* Hg3AsS4Br (P63mc): r2SCAN meta-GGA ε_inf 6.56, ionic contribution to the dielectric constant 9.21, refractive index (RI) 2.56, optical birefringence 0.531, normal-incidence reflectivity from ε∞ 0.192, electronic polarizability αe 36.4 Å³ per formula unit
* CaSeO4 (Cmce): HSE06 hybrid DFT ε_inf 2.74, refractive index (RI) 1.66, optical birefringence 0.074, normal-incidence reflectivity from ε∞ 0.061, electronic polarizability αe 7.26 Å³ per formula unit
* hexagonal MoW3S8 (#187): HSE06 hybrid DFT ε_inf 10.5, refractive index (RI) 3.24, optical birefringence 1.341, normal-incidence reflectivity from ε∞ 0.280, electronic polarizability αe 39.4 Å³ per formula unit
* Ag2Mn3V3O12 (C2/c): HSE06 hybrid DFT ε_inf 5.05, refractive index (RI) 2.25, optical birefringence 0.146, normal-incidence reflectivity from ε∞ 0.148, electronic polarizability αe 33.9 Å³ per formula unit
* monoclinic NaC2O3N2H3 (#11): HSE06 hybrid DFT ε_inf 2.87, refractive index (RI) 1.69, optical birefringence 0.648, normal-incidence reflectivity from ε∞ 0.066, electronic polarizability αe 10.0 Å³ per formula unit
* hexagonal barium bromide: r2SCAN and r2SCAN+rVV10 ε_inf 3.51, ionic contribution to the dielectric constant 6.71, refractive index (RI) 1.87, optical birefringence 0.026, normal-incidence reflectivity from ε∞ 0.092, electronic polarizability αe 10.9 Å³ per formula unit [experiment: BaBr2 (orthorhombic, Pnma): refractive index = 1.75 (at 589 nm)]
* double perovskite MnCoSm2O6: HSE06 hybrid DFT ε_inf 5.66, refractive index (RI) 2.38, optical birefringence 0.041, normal-incidence reflectivity from ε∞ 0.166, electronic polarizability αe 16.5 Å³ per formula unit
* Ag2SiSe3 (Cmc21): HSE06 hybrid DFT ε_inf 6.92, refractive index (RI) 2.63, optical birefringence 0.131, normal-incidence reflectivity from ε∞ 0.202, electronic polarizability αe 23.0 Å³ per formula unit
* titanite-type CaGe2O5 (#15): HSE06 hybrid DFT ε_inf 3.39, refractive index (RI) 1.84, optical birefringence 0.053, normal-incidence reflectivity from ε∞ 0.088, electronic polarizability αe 9.64 Å³ per formula unit
* monoclinic CrSr2O5 (#12): HSE06 hybrid DFT ε_inf 3.30, refractive index (RI) 1.82, optical birefringence 0.056, normal-incidence reflectivity from ε∞ 0.084, electronic polarizability αe 13.4 Å³ per formula unit
* CuMgO2 (P21/m): r2SCAN and HSE06 ε_inf 4.03, ionic contribution to the dielectric constant 6.33, refractive index (RI) 2.01, optical birefringence 0.308, normal-incidence reflectivity from ε∞ 0.112, electronic polarizability αe 4.75 Å³ per formula unit
* BiCo2F9 (C2): HSE06 hybrid DFT ε_inf 2.91, refractive index (RI) 1.71, optical birefringence 0.096, normal-incidence reflectivity from ε∞ 0.068, electronic polarizability αe 15.3 Å³ per formula unit
* tetragonal SnPb3Te4 (#123): r2SCAN and r2SCAN+rVV10 (remark: has imaginary modes) ε_inf 28.2, refractive index (RI) 5.31, optical birefringence 0.054, normal-incidence reflectivity from ε∞ 0.467, electronic polarizability αe 57.8 Å³ per formula unit, wavenumber of the highest-lying longitudinal polar phonon 122 cm^-1 [experiment: Sn0.25Pb0.75Te (alloy, Fm-3m): electronic permittivity = 38 (film, 300 K, infrared reflectivity)]
* schaurteite (Ca3Ge(SO4)2(OH)6·3H2O): r2SCAN meta-GGA ε_inf 2.54, ionic contribution to the dielectric constant 3.60, refractive index (RI) 1.59, optical birefringence 0.020, normal-incidence reflectivity from ε∞ 0.052, electronic polarizability αe 27.3 Å³ per formula unit [experiment: Ca3Ge(SO4)2(OH)6(H2O)3 (schaurteite): refractive index = 1.569 (at 589 nm)]
* CsZr2(PO4)3 (R-3c): r2SCAN meta-GGA ε_inf 2.98, ionic contribution to the dielectric constant 6.46, refractive index (RI) 1.73, optical birefringence 0.044, normal-incidence reflectivity from ε∞ 0.071, electronic polarizability αe 25.6 Å³ per formula unit
* monoclinic Li2P2S6 (#12): HSE06 hybrid DFT ε_inf 4.42, refractive index (RI) 2.10, optical birefringence 0.290, normal-incidence reflectivity from ε∞ 0.126, electronic polarizability αe 27.0 Å³ per formula unit
* monoclinic Ca4SrP8 (#12): HSE06 hybrid DFT ε_inf 7.78, refractive index (RI) 2.79, optical birefringence 0.067, normal-incidence reflectivity from ε∞ 0.223, electronic polarizability αe 49.8 Å³ per formula unit
* trigonal silver hexacyanocobaltate(III) (#162): r2SCAN meta-GGA ε_inf 3.25, ionic contribution to the dielectric constant 0.92, refractive index (RI) 1.80, optical birefringence 0.138, normal-incidence reflectivity from ε∞ 0.082, electronic polarizability αe 29.1 Å³ per formula unit
* Ca2MnO4 (I41/acd): HSE06 hybrid DFT ε_inf 4.91, refractive index (RI) 2.22, optical birefringence 0.046, normal-incidence reflectivity from ε∞ 0.143, electronic polarizability αe 10.9 Å³ per formula unit
* TlAgS (Pnma): r2SCAN meta-GGA ε_inf 10.5, ionic contribution to the dielectric constant 19.2, refractive index (RI) 3.24, optical birefringence 0.277, normal-incidence reflectivity from ε∞ 0.279, electronic polarizability αe 13.2 Å³ per formula unit
* cubic CoMg6O8 (#225): HSE06 hybrid DFT ε_inf 3.50, refractive index (RI) 1.87, optical birefringence 0.000, normal-incidence reflectivity from ε∞ 0.092, electronic polarizability αe 15.7 Å³ per formula unit
* trigonal PtMnTeO6 (#163): r2SCAN+U and HSE06 ε_inf 4.73, ionic contribution to the dielectric constant 5.79, refractive index (RI) 2.17, optical birefringence 0.361, normal-incidence reflectivity from ε∞ 0.137, electronic polarizability αe 14.1 Å³ per formula unit
* cubic zinc thioaluminate (#227): r2SCAN meta-GGA ε_inf 5.81, ionic contribution to the dielectric constant 4.75, refractive index (RI) 2.41, optical birefringence 0.000, normal-incidence reflectivity from ε∞ 0.171, electronic polarizability αe 18.5 Å³ per formula unit
* tetragonal TlSb4F13 (#82): r2SCAN meta-GGA ε_inf 2.76, refractive index (RI) 1.66, optical birefringence 0.028, normal-incidence reflectivity from ε∞ 0.062, electronic polarizability αe 26.5 Å³ per formula unit, wavenumber of the highest-lying longitudinal polar phonon 584 cm^-1
* NaNbS6 (Cc): r2SCAN meta-GGA ε_inf 5.87, ionic contribution to the dielectric constant 2.88, refractive index (RI) 2.42, optical birefringence 0.498, normal-incidence reflectivity from ε∞ 0.173, electronic polarizability αe 25.6 Å³ per formula unit
* EuAl2S4 (Cccm): r2SCAN and HSE06 ε_inf 4.49, ionic contribution to the dielectric constant 3.72, refractive index (RI) 2.12, optical birefringence 0.072, normal-incidence reflectivity from ε∞ 0.129, electronic polarizability αe 20.8 Å³ per formula unit
* tetragonal germania (#119): r2SCAN meta-GGA ε_inf 2.50, ionic contribution to the dielectric constant 2.16, refractive index (RI) 1.58, optical birefringence 0.003, normal-incidence reflectivity from ε∞ 0.051, electronic polarizability αe 4.08 Å³ per formula unit [experiment: GeO2 (P42/mnm): electronic permittivity = 4.1 (in the basal plane); GeO2 (hexagonal, P3121): size of the birefringence = 0.04; GeO2 (quartz, P3121): refractive index = 1.735]
* rhombohedral In2Zn2O5 (#160): HSE06 hybrid DFT ε_inf 3.96, refractive index (RI) 1.99, optical birefringence 0.037, normal-incidence reflectivity from ε∞ 0.110, electronic polarizability αe 13.8 Å³ per formula unit [experiment: In2Zn2O5 (phase not stated): refractive index = 2.4 (film, approximate value)]
* YAlIrO6 (P-31c): HSE06 hybrid DFT ε_inf 5.65, refractive index (RI) 2.38, optical birefringence 0.229, normal-incidence reflectivity from ε∞ 0.166, electronic polarizability αe 15.3 Å³ per formula unit
* InAlO3 (Pnma): HSE06 hybrid DFT ε_inf 3.85, refractive index (RI) 1.96, optical birefringence 0.028, normal-incidence reflectivity from ε∞ 0.106, electronic polarizability αe 5.69 Å³ per formula unit
* orthorhombic V3SrO7 (#59): HSE06 hybrid DFT ε_inf 3.50, refractive index (RI) 1.87, optical birefringence 0.036, normal-incidence reflectivity from ε∞ 0.092, electronic polarizability αe 16.2 Å³ per formula unit
* monoclinic HfSrSi2O7 (#5): r2SCAN meta-GGA ε_inf 3.12, ionic contribution to the dielectric constant 7.96, refractive index (RI) 1.77, optical birefringence 0.048, normal-incidence reflectivity from ε∞ 0.077, electronic polarizability αe 13.9 Å³ per formula unit